Calculated properties

r2SCAN+rVV10 run on rhombohedral Ni2O6SbSc in R3 finished: site magnetic moment (max.) = 1.61 μ_B, magnetization = 0.00 T, energy change from FM to the most stable non-FM ordering = -26 meV per magnetic atom; vs measured: ordered moment = 1.72 μB (for Ni, 4 K, neutron powder diffraction)
r2SCAN+rVV10 run on orthorhombic CuNa4O4 in Cmcm finished: site magnetic moment (max.) = 1.07 μ_B, magnetization = 0.00 T, energy change from FM to the most stable non-FM ordering = -19 meV per magnetic atom
r²SCAN run on NpOS in P4/nmm finished: site magnetic moment (max.) = 2.70 μ_B, magnetization = 0.71 T, magnitude of the spin polarization at the Fermi level = 100 %, energy change from FM to the most stable non-FM ordering = 4 meV per magnetic atom
r2SCAN+U+rVV10 run on orthorhombic manganese(II) selenite in Pnma finished: site magnetic moment (max.) = 4.25 μ_B, magnetization = 0.00 T, energy change from FM to the most stable non-FM ordering = -16 meV per magnetic atom; vs measured: ordered moment = 4.64 μB (for Mn, 2.6 K, neutron powder diffraction)
r2SCAN+U run on cubic lithium iron dioxide in Fd-3m finished: site magnetic moment (max.) = 4.01 μ_B, magnetization = 1.59 T, energy change from FM to the most stable non-FM ordering = 2 meV per magnetic atom; vs measured: LiFeO2 (tetragonal, I41/amd): ordered moment = 4.5 μB (for Fe, 77 K)
GGA-PBE run on orthorhombic CsFeMnS3 in C222_1 finished: site magnetic moment (max.) = 2.78 μ_B, magnetization = 0.00 T
r²SCAN run on trigonal FeKS5Sc2 in P3m1 finished: site magnetic moment (max.) = 3.33 μ_B, magnetization = 0.00 T, energy change from FM to the most stable non-FM ordering = -403.8 meV per magnetic atom
r²SCAN run on tetragonal manganese(IV) fluoride in I4_1md finished: site magnetic moment (max.) = 2.31 μ_B, magnetization = 0.62 T, energy change from FM to the most stable non-FM ordering = 1 meV per magnetic atom
r²SCAN run on rhombohedral Co15Ni2Th2 in R-3m finished: site magnetic moment (max.) = 1.84 μ_B, magnetization = 1.17 T, magnitude of the spin polarization at the Fermi level = 68 %, energy change from FM to the most stable non-FM ordering = 157 meV per magnetic atom
r²SCAN run on cubic titanium(II) fluoride in Fm-3m finished: site magnetic moment (max.) = 1.46 μ_B, magnetization = 0.00 T, energy change from FM to the most stable non-FM ordering = -2.6 meV per magnetic atom
r²SCAN run on hexagonal dichromium phosphide in P-62m finished: site magnetic moment (max.) = 3.06 μ_B, magnetization = 0.28 T, magnitude of the spin polarization at the Fermi level = 57 %
r2SCAN+U run on CaFeO2 in P4/mmm finished: site magnetic moment (max.) = 3.35 μ_B, magnetization = 0.00 T, energy change from FM to the most stable non-FM ordering = -150.1 meV per magnetic atom